Computed values

Q: What does GGA-PBEsol give for orthorhombic AgCNS (Pnnm)?
A: The cell parameter a is 6.887 angstrom, the b-axis lattice constant is 11.23 angstrom and the c-axis length is 4.090 angstrom.
As measured, AgCNS (Pnnm) has a = 7.043, b = 11.219, c = 4.083 Å (diffraction, on the paper's own axes).

Task: estimate the r²SCAN result for the Zr<sub>Ti</sub> defect (next to 8 Fe) in orthorhombic Fe<sub>3</sub>NiTi<sub>4</sub> (Pmmm) (substituted fraction x = 1/16).
Answer: substitutional energy 0.79 eV

Task: estimate the MVS result for L12 CrPt3 (Pm-3m).
Answer: magnetic moment per atom 0.79 Bohr magnetons per atom
As measured, CrPt3 (Pm-3m) has a saturation moment per atom of 0.545 μB (Cu3Au type, 0 K, ordered state).

Task: estimate the DD-PBE0 result for the Ne<sub>i</sub><sup>×</sup> defect in rhombohedral AsO<sub>3</sub>Sc (R3m) (35 atoms per supercell).
Answer: calculated max. energy gap near E<sub>F</sub> 6.374 eV and calculated HOMO-LUMO energy gap ΔE<sub>HL</sub> 6.374 eV